| compound | space group | measured | functional | result |
|---|---|---|---|---|
| nadorite (PbSbO2Cl) | - | volume 18.69 Å³/atom (diffraction) | PBE | volume 19.7 Å³/atom |
| CoRe3Hf2 | P63/mmc | - | the learned potential PET-OMATPES, at its own relaxed structure and not DFT's | volume in a learned potential, at its own relaxed structure 16.18 Å³ per atom; formation energy in a learned potential, at its own relaxed structures -0.396 eV per atom; energy above rivals in a learned potential, at its own relaxed structures 38 meV per atom |